PET-MAD-S 1.6 (machine-learned potential) predicts that Cu2Cd2N (P4/mmm) (at 1.5 GPa) has a volume of 14.8 Å³ per atom.
rev-vdW-DF2 gives TlSe-type InGaSe2 (I4/mcm) a volume of 25.6 Å³ per atom.
When unstrained CoKO2 (P4/nmm) is measured, the volume is 14.36 Å³/atom (diffraction). DFT (LDA) gives CoKO2 (Cmme) (under biaxial strain of +2% in the (001) plane) a volume of 13.5 Å³ per atom.
Measurements on CdS (F-43m) find a volume of 24.81 Å³/atom (diffraction). DFT-PBE predicts that zinc-blende cadmium sulfide has a volume of 26.1 Å³ per atom.
EAM (force field) predicts that ReW3 (Immm) has a volume of 15.1 Å³ per atom.
r2SCAN+D3(BJ) predicts that ordered Ti0.5Zr0.5S2 (P-3m1) (under biaxial strain of +2.4% in the (0001) plane) has a volume of 21.7 Å³ per atom.
GFN1-xTB (tight binding) predicts that C5Ge2Si6Sn (R3m) has a volume of 14.8 Å³ per atom.
Tersoff (force field) gives ordered Ge0.75Si0.25 (P3m1) (under biaxial strain of -2.25% in the (0001) plane) a volume of 21.2 Å³ per atom.
In experiments on unstrained LiFePO4 (Pnma), the volume is 10.39 Å³/atom (293 K, diffraction). DFT-PBE gives LiFePO4 (Pnma) (+0.8% biaxial strain in the (100) plane) (remark: not the ground state) a volume of 10.7 Å³ per atom.
PET-OMat-S (machine-learned potential) predicts that CuPt (P4/mmm) (at 9 GPa) has a volume of 13.2 Å³ per atom.
DFT-r2SCAN predicts that ordered CdS0.625Se0.375 (P3m1) has a volume of 26.6 Å³ per atom.
DFT-PBEsol predicts that CdO6Zn5 (Cm) has a volume of 12.5 Å³ per atom.
Experimentally, FeNi (P4/mmm) has a volume of 11.49 Å³/atom (diffraction). LAK gives FeNi (Pm-3m) a volume of 12.1 Å³ per atom.
DFT-PBEsol predicts that C2HfSi (P3m1) has a volume of 13.0 Å³ per atom.
In the lab, BiB3O6 (C2) shows a volume of 11.13 Å³/atom (diffraction). SevenNet-l3i5 (machine-learned potential) predicts that BIBO (bismuth triborate) (remark: doubtful: it relaxed to a cell whose proportions differ from the given one's by over 8%) has a volume of 12.3 Å³ per atom.
rVV10 gives C3Nb2Si3Sn2 (P3m1) a volume of 15.8 Å³ per atom.
PBE+D3(BJ) predicts that ordered In0.25Ga0.75Te (P3m1) (+1% [1-100] uniaxial strain) has a volume of 31.2 Å³ per atom.
DFT-PBEsol predicts that Si12TiV4Zr (P2) has a volume of 13.3 Å³ per atom.
DFT-PBEsol predicts that Ba2O6ScTa (Pmm2) (+1.5% [100] uniaxial strain) has a volume of 13.9 Å³ per atom.
DFT-r2SCAN predicts that CsLuO6Ti2 (Amm2) (at 6 GPa) has a volume of 12.1 Å³ per atom.
Experiment gives TlI (Pm-3m) a volume of 36.99 Å³/atom (diffraction). r2SCAN+rVV10 gives NaCl-type thallium iodide a volume of 42.3 Å³ per atom.
DFT-r2SCAN predicts that ordered GaP0.2As0.8 (Cm) has a volume of 22.2 Å³ per atom.
DFT-PBEsol predicts that BMg (P6_3/mmc) has a volume of 13.1 Å³ per atom.
In the lab, NaRbS (P4/nmm) shows a volume of 27.78 Å³/atom (diffraction). PBEsol+D3(BJ) gives NaRbS (P4/nmm) a volume of 25.5 Å³ per atom.
In the lab, unstrained SrSnO3 (Pnma) shows a volume of 13.07 Å³/atom (diffraction). TPSS gives cubic SrSnO3 (Pm-3m) (+2% uniaxial strain along [111]) a volume of 13.8 Å³ per atom.
PBE+D3(BJ) gives BInP2 (P3m1) a volume of 15.8 Å³ per atom.
DFT-PBEsol predicts that ordered Hf2.5Zr2.5Pt3 (Amm2) (under biaxial strain of +1% in the (001) plane) has a volume of 19.2 Å³ per atom.
MACE-MPA-0 (machine-learned potential) gives Al3Ni3YZr2 (Imm2) (under biaxial strain of -1.2% in the (001) plane) a volume of 16.5 Å³ per atom.
MACE-MPA-0 (machine-learned potential) predicts that SrCuSb (P63/mmc) has a volume of 26.3 Å³ per atom.
PBE+D3(BJ) predicts that ordered Hf0.5Zr0.5Cl4 (P2) has a volume of 27.4 Å³ per atom.
In experiments on KNbO3 (P4mm), the volume is 12.98 Å³/atom (diffraction). MS2 predicts that rhombohedral KNbO3 (R3m) has a volume of 13.3 Å³ per atom.
PBE+U gives BiCrMn6O12 (Cm) a volume of 11.0 Å³ per atom.